We ran LDA on Al7N2P3As2 (Imm2) and found that its theoretical band gap is 0.33 eV.
When TaAlSn2O6 (P4/mmm) is calculated with LDA (remark: doubtful), the mean electron mass is 0.39 electron masses.
When GeSc2Se2Te2 (Imm2) is calculated with PBEsol, the theoretical smallest direct gap is 0.483 eV.
When GaInSc2O6 (P-6m2) is calculated with BLYP, the hole mass (harmonic mean over directions) is 1.240 m_e.
When NbWSrKO6 (F-43m) is calculated with PET-OMat-S (machine-learned potential) (remark: without LO-TO splitting), the top optical phonon is 797 cm⁻¹.
When Pt6RhIr (P-6m2) is calculated with PET-OMAD-S (machine-learned potential) (remark: without LO-TO splitting), the top optical phonon is 201 cm⁻¹.
When Zn3Cd2S3Se2 (R3m) is calculated with LDA (remark: doubtful: it includes the strain energy of another functional's geometry), the energy of formation is -0.69 eV per atom.
When MgSiO3 (C2/m) is calculated with HSE06@PBE, the theoretical band gap is 6.33 eV. Measurements on MgSiO3 (enstatite, Pbca) find a band gap of 8.8 eV (300 K, normal-incidence specular reflectance).
We ran LDA on RuWN (P4/nmm) (-1.2% uniaxial strain along [100]) and found that its theoretical band gap is 0.00 eV.
When Pb3S2Se (C2/m) (+4.5% shear strain between [001] and [010]) is calculated with LDA (remark: doubtful: the gap is so narrow that the bands may be crossed or inverted), the theoretical band gap is 0.04 eV.
When Al3In3Sb3PAs2 (Cm) (at 0.5 GPa) is calculated with PBEsol (remark: doubtful: the gap is so narrow that the bands may be crossed or inverted), the theoretical smallest direct gap is 0.021 eV.
When AgScI4 (P2/m) is calculated with r2SCAN+rVV10, the theoretical smallest direct gap is 1.124 eV.
When CuInO (Cmme) is calculated with PBEsol (remark: doubtful: the average over energy may be far from the value at the Fermi level itself, and can even change the other way), the density of states within about 0.4 eV of the Fermi level is 0.204 states/eV per atom.
When AlTiNbC (P3m1) is calculated with PBEsol, the density is 5.357 g/cm³, the mean distance to the nearest neighbour is 2.307 Å, the lattice constant a is 3.054 Å and the lattice constant c is 27.59 Å.
We ran PBEsol on Ba2HfZrO6 (P4/mmm) (at 4.5 GPa) and found that its mean electron mass is 0.47 electron masses.
When CuIr (R-3m) (started as CuPt type) is calculated with PET-OMat-S (machine-learned potential), the energy of formation is 0.09 eV per atom.
When α-BeO (+3.6% biaxial strain in the (0001) plane, other dimensions held) is calculated with PBE (remark: without LO-TO splitting), the top optical phonon is 815 cm⁻¹. In the lab, unstrained BeO (bromellite, P63mc) shows a highest zone-centre phonon of 1097 cm⁻¹ (Raman).
When NaCl-type InSe is calculated with PET-MAD-S 1.6 (machine-learned potential), the bulk modulus is 52 GPa. As measured, InSe (Fm-3m) has a bulk modulus of 51.2 GPa (rock-salt, high-pressure phase, equation of state extrapolated to zero pressure, powder XRD).
We ran PBE on MoReO6 (P4212) (remark: doubtful: it includes the strain energy of another functional's geometry) and found that its energy of formation is -1.82 eV per atom.
When zinc-blende CdTe (F-43m) (+2.4% uniaxial strain along [001]) is calculated with PET-OMat-S+D3(BJ) (machine-learned potential), the volume is 34.8 Å³ per atom. In experiments on unstrained CdTe (F-43m), the volume is 34.01 Å³/atom (diffraction).
When AlAuSc (F-43m) is calculated with PBE, the density of states within about 0.2 eV of the Fermi level is 1.283 states/eV per atom and the mean Fermi velocity is 2.211 10⁵ m/s.
When YPbPSe (P4/mmm) is calculated with MACE-MPA-0 (machine-learned potential), the volume is 26.2 Å³ per atom.
We ran MACE-MPA-0 (machine-learned potential) on Ti2GeO6 (C2) and found that its bulk modulus is 19 GPa.
We ran PET-OMat-S (machine-learned potential) on AlGa2PAs2 (Imm2) and found that its lowest optical phonon at the zone centre (negative if imaginary) is 75.80 cm⁻¹.